Simulation summary

WMo5N6 (tungsten molybdenum nitride) (P-3m1, no. 164), +6.75% shear strain between [0001] and [11-20] by DFT-PBE -> mean distance to the nearest neighbour 2.118 Å, shortest distance from W to its first shell of neighbours 2.122 Å, longest distance from W to its first shell of neighbours 2.242 Å
MoCo3Ge4 (molybdenum cobalt germanide) (R3, no. 146) by DFT-r2SCAN -> calculated band gap 0.00 eV
Ge2SiN4 (Pm) by HSE06@PBE -> calculated band gap 4.48 eV
wurtzite zinc telluride by revPBE+D3(BJ) -> formation energy -0.44 eV/atom; vs measured: ZnTe (F-43m): formation enthalpy = -28.1 kcal/mol (298 K)
Mg2AsI (R3m) by SevenNet-l3i5+D3(BJ) (machine-learned potential) -> formation energy -0.74 eV/atom
ScGaN2 (scandium gallium nitride) (R-3m, no. 166) by DFT-PBEsol -> static dielectric constant 46.2
NbCu intermetallic (P63/mmc, no. 194) by PW91 -> volume 16.7 Å³/atom
Ga3SbAs2 (P3m1, no. 156) by DFT (LDA) -> lowest optical phonon at the zone centre (negative if imaginary) 44.90 cm⁻¹
Y2Ge2Te5 (P-3m1, no. 164) by rev-vdW-DF2 -> density 5.738 g/cm³, mean distance to the nearest neighbour 2.991 Å, lattice constant a 4.297 Å, lattice constant c 17.39 Å, mean distance from the Y site to its 6 nearest neighbours 3.087 Å
ZnGa2Se4 (zinc gallium selenide), freestanding sheet by DFT-PBE -> ionization energy 4.85 eV
MnGaS2I (P2/m, no. 10), on the lattice of MnGaSe2I by PBE+U -> net magnetic moment 0.00 μB/atom
Tl3AsS3 (R3m), +4.5% shear strain between [0001] and [11-20] by DFT-PBEsol (remark: without LO-TO splitting) -> highest zone-center phonon frequency 343 cm-1; vs measured: unstrained Tl3AsS3 (R3m): highest zone-centre phonon = 357 cm⁻¹ (powder, 77 K, infrared absorption)
Cr5B3 (I4/mcm), -3.6% uniaxial strain along [001], other dimensions held by PET-OMAD-S (machine-learned potential) -> energy relative to the unstrained cell 18.79 meV/atom, uniaxial stress, positive in tension -19.71 GPa
Sc2Co3Si5 (C2/c) by DFT-PBE -> largest spin moment on one atom 0.240 μB
CaZn2Si2 (calcium zinc silicide) (Imm2, no. 44) by PET-MAD-S 1.6 (machine-learned potential) -> volume 17.9 Å³/atom
Ti2PdAg intermetallic (Pmm2, no. 25) by DFT-PBEsol -> volume 15.6 Å³/atom